Calculated properties

Within DFT (LDA), Ca3Ga (Fm-3m, no. 225) is found to have a volume of 28 Å³/atom. B6P (R-3m, no. 166) (biaxially strained by +2% in the (10-10) plane, cell otherwise fixed) was studied in DFT (PBEsol) (remark: without LO-TO splitting), where its highest zone-center phonon equals 1009 cm-1. Fe2CoMn (R3m, no. 160) (-1.5% isotropic strain within the (0001) plane) was studied in DFT (PBE) (remark: doubtful), where its density of states within about 0.2 eV of the Fermi level equals 1.481 states/eV per atom, its mean Fermi velocity equals 2.531 10⁵ m/s, its spin polarisation near the Fermi level equals -3.46 %, its largest spin moment on one atom equals 1.939 μB, its energy relative to the unstrained cell equals 8.431 meV/atom and its mean in-plane stress, positive in tension equals -6.681 GPa. Within revTPSS, AgLuS2 (R-3m) is found to have a calculated band gap of 1.8 eV. A sheet of VReS4 was studied in rSCAN, where its ionization potential equals 5.9 eV. In experiments on BaS (Fm-3m), the density is 4.25 g/cm³ (given as specific gravity) and a = 6.384 Å. rock-salt BaS (Fm-3m) was studied in DFT (r2SCAN), where its density equals 4.248 g/cm³, its mean distance to the nearest neighbour equals 3.211 Å, its lattice constant a equals 6.422 Å and its mean distance from the Ba site to its 6 nearest neighbours equals 3.211 Å. SiO2 (R32, no. 155) was studied in rigid-ion Morse (force field), where its lowest optical phonon at the zone centre (negative if imaginary) equals 80.95 cm⁻¹. Within DFT (PBEsol), Co2CuAg (P3m1, no. 156) is found to have a magnetic moment of 0.8 μB/atom. Within DFT (LDA), ScAl2B3N6 (Amm2, no. 38) (lattice fixed to that of GaAl2B3N6) (remark: doubtful) is found to have a hole mass (harmonic mean over directions) of 1.653 m_e. InGaAs2 (R3m, no. 160) (lattice fixed to that of InGaP2) was studied in DFT (PBEsol), where its mean distance to the nearest neighbour equals 2.408 Å and its mean distance from the As site to its 4 nearest neighbours equals 2.455 Å. In the lab, Cu2HgSiTe4 (stannite, I-42m) shows a density of 6.551 g/cm³ (300 K, X-ray). Within DFT (r2SCAN), Cu2HgSiTe4 (Ama2, no. 40) is found to have a density of 6.393 g/cm³, a mean distance to the nearest neighbour of 2.597 Å, a lattice constant a of 8.569 Å, a lattice constant b of 8.631 Å and a lattice constant c of 12.17 Å. A sheet of Sn3PbO4 (uniaxial strain of -1.6% in the sheet plane, transverse to the shortest primitive vector) was studied in DFT (PBEsol) (remark: without LO-TO splitting), where its highest zone-center phonon equals 532 cm-1. Measurements on ScFe2 (Fd-3m) find a volume of 14.53 Å³/atom (diffraction). Within DFT (PBEsol), C14 ScFe2 (P63/mmc) (spins alternating (11-20) planes) is found to have a volume of 13 Å³/atom. MgGeN2 (P3m1, no. 156) was studied in PET-OMAD-S (machine-learned potential) (remark: without LO-TO splitting), where its highest zone-center phonon equals 816 cm-1. InSn4 (Ccce, no. 68) was studied in DFT (LDA), where its calculated band gap equals 0.0 eV. ScInN2 (P3m1, no. 156) (biaxially strained by -3% in the (0001) plane, cell otherwise fixed) was studied in PET-OMAD-S (machine-learned potential), where its energy relative to the unstrained cell equals 29.83 meV/atom and its mean in-plane stress, positive in tension equals -11.34 GPa. Within DFT (r2SCAN), Co2ZrSi2 (I4/mmm, no. 139) (-2% isotropic strain within the (110) plane) is found to have a density of states within about 0.2 eV of the Fermi level of 0.447 states/eV per atom, an energy relative to the unstrained cell of 15.21 meV/atom and a mean in-plane stress, positive in tension of -9.425 GPa. Li2WO3 (C2/c) was studied in DFT (PBE), where its density equals 7.764 g/cm³, its mean distance to the nearest neighbour equals 1.982 Å, its lattice constant a equals 5.369 Å, its lattice constant b equals 8.688 Å, its lattice constant c equals 4.827 Å and its β of the conventional cell equals 111.0 °. As measured, CdTe (F-43m) has a bulk modulus of 42.1 GPa. Within PBE+SOC, hexagonal CdTe (P6_3mc, no. 186) is found to have a bulk modulus of 35 GPa. Within DFT (r2SCAN), Hf3TiN4 (Pm-3m, no. 221) is found to have a lattice constant a of 4.460 Å, a density of 11.97 g/cm³ and a mean distance to the nearest neighbour of 2.230 Å. Measurements on Na3AsSe3 (P213) find a = 8.925 Å (single crystal, single-crystal X-ray diffraction). Within DFT (PBEsol), Na3AsSe3 (P2_13, no. 198) is found to have a lattice constant a of 8.807 Å, a density of 3.703 g/cm³, a mean distance to the nearest neighbour of 2.660 Å, a shortest distance from Se to its first shell of neighbours of 2.419 Å and a longest distance from Se to its first shell of neighbours of 2.419 Å. Within SCAN, MgSiN2 (R3m) (+3% biaxial strain in the (0001) plane, other dimensions held) is found to have an energy relative to the unstrained cell of 25.52 meV/atom and a mean in-plane stress, positive in tension of 11.49 GPa. In the lab, GaS (P63/mmc) shows a band gap of 2.4 eV (approximate). β-GaS (P63/mmc) was studied in GW (G₀W₀@PBE), where its calculated band gap equals 2.4 eV. HfZrS4 (P-3m1, no. 164) (ε_[1-100] = -0.8%, uniaxial) was studied in PET-OMat-S+D3(BJ) (machine-learned potential), where its energy relative to the unstrained cell equals 0.501 meV/atom and its uniaxial stress, positive in tension equals -0.954 GPa.